Calculated properties

CuInSnO₄ (Pmc2₁)
functional: DFT (PBEsol)
V/N: 11.9 A^3/atom

Sn₂Si₄C₅Ge (Pm), +1.2% uniaxial strain along [100]
functional: DFT (r2SCAN)
DOS within ~0.4 eV of EF: 0.085 states/eV per atom
energy difference ΔE with respect to the unstrained lattice: 1.151 meV per atom
uniaxial stress (tension positive): 2.449 GPa

WNbS₂Se₂ (P3m1)
functional: vdW-DF2
remark: doubtful: it includes the strain energy of another functional's geometry
ΔHf: -0.71 eV atom⁻¹

Ge₅C₃ (P4̄3m), -1% uniaxial strain along [001]
functional: DFT (PBE)
remark: without LO-TO splitting
highest Γ-point phonon frequency: 598 cm^-1

ScInAl₂N₄ (P2/m)
functional: PET-MAD-S 1.6 (machine-learned potential)
Voigt–Reuss–Hill shear modulus: 155.3 GPa
Young's modulus (Voigt–Reuss–Hill average): 379.2 GPa

Sr₂HfZrO₆ (Pmna)
functional: PBE0@PBE
calculated energy gap: 6.28 eV

HfSnO₄ (R3̄m)
functional: optB86b-vdW
hole eff. mass (directional harmonic avg.): 1.125 m₀

PtRuNi2Si4 (Pm), -0.8% biaxial strain in the (001) plane
functional: DFT (PBE)
DOS within ~0.2 eV of EF: 0.287 states/eV per atom
energy difference ΔE with respect to the unstrained lattice: 1.555 meV per atom
direction-averaged in-plane stress σip (positive for tension): -2.333 GPa

InBPSb (Pmm2)
functional: AM05
DOS within ~0.2 eV of EF: 0.452 states/eV per atom
⟨vF⟩: 6.866 10⁵ m/s

HgZnTe₂ (P3m1), +1.5% uniaxial strain along [0001]
functional: DFT (LDA)
energy difference ΔE with respect to the unstrained lattice: 1.455 meV per atom
uniaxial stress (tension positive): 1.134 GPa

AgIn2Sn2 (Fmm2)
functional: BLYP
DOS within ~0.2 eV of EF: 0.475 states/eV per atom

cubic lanthanum aluminate
functional: PBE+D4
remark: doubtful
hole eff. mass (directional harmonic avg.): 0.856 m₀

Cu₃PBi (P6̄m2)
functional: revTPSS
DOS within ~0.2 eV of EF: 0.498 states/eV per atom

SrMgO₂ (Pnma)
functional: hybrid DFT (HSE06)
calculated energy gap: 5.25 eV

trimolybdenum phosphide (Mo₃P) (I4̄2m), -1.5% uniaxial strain along [001]
functional: r2SCAN+D3(BJ)-ATM
remark: doubtful: it includes the strain energy of another functional's geometry
energy difference ΔE with respect to the unstrained lattice: 4.107 meV per atom

aurostibite (gold diantimonide)
functional: vdW-DF2
remark: without LO-TO splitting
highest Γ-point phonon frequency: 140 cm^-1

CaZrPd₂Pb (Cmmm), at 3 GPa
functional: DFT (PBEsol)
V/N: 20.0 A^3/atom

MgLaLuO4 (I4mm)
functional: r2SCAN+rVV10
remark: doubtful: it includes the strain energy of another functional's geometry
ΔHf: -3.48 eV atom⁻¹

CaFe₁₀Si₂ (P4/nmm)
functional: DFT (PBE)
lattice parameter a: 8.314 Å
unit cell dimension c: 4.792 Å

SrBaZr₂O₆ (P4/mmm)
functional: DFT (PBE)
calculated energy gap: 3.24 eV

SnH (P42/mmc)
functional: DFT (PBEsol)
V/N: 15.8 A^3/atom

WSSe, sheet, +1.2% biaxial strain in its plane
functional: PET-OMAD-S (machine-learned potential)
lowest optical-branch frequency at the BZ center (negative for an imaginary mode): 195.4 cm^-1

InBP2 (R3m), -3% biaxial strain in the (10-10) plane
functional: PET-OMat-S (machine-learned potential)
V/N: 17.7 A^3/atom

NiAgIn (P3m1), -2% uniaxial strain along [1-100]
functional: CHGNet 0.3.0 (machine-learned potential)
energy difference ΔE with respect to the unstrained lattice: -0.230 meV per atom
uniaxial stress (tension positive): -0.044 GPa

Ni₃Fe (R3̄m)
functional: DFT (PBEsol)
V/N: 10.6 A^3/atom
experiment: Ni3Fe (Pm-3m): volume 11.14 Å³/atom (diffraction)

BaSr₂Ti₃O₉ (Cmmm), +2% biaxial strain in the (001) plane
functional: DFT (PBEsol)
energy difference ΔE with respect to the unstrained lattice: 10.17 meV per atom
direction-averaged in-plane stress σip (positive for tension): 6.802 GPa

Na₂Mn₂PAs (P4mm), spins ferromagnetic
functional: AM05
remark: doubtful: it includes the strain energy of another functional's geometry
ΔHf: -0.33 eV atom⁻¹

anti-CdCl2-type cesium oxide (R3̄m), +2% biaxial strain in the (0001) plane
functional: AM05
energy difference ΔE with respect to the unstrained lattice: 2.620 meV per atom
direction-averaged in-plane stress σip (positive for tension): 0.569 GPa

MgCd₂Zn₃O₆ (Cm)
functional: MACE-MPA-0+D3(BJ) (machine-learned potential)
bulk modulus B0: 116 GPa

Sn₃SiGe₅C₉ (P31m)
functional: GLLB-SC
effective mass of electrons: 0.34 m₀

In₂GaAlS₆ (Cm)
functional: DFT (PBEsol)
ΔHf: -0.68 eV atom⁻¹

Si2N2O (Cmc21)
functional: DFT (PBE)
effective mass of electrons: 0.45 m₀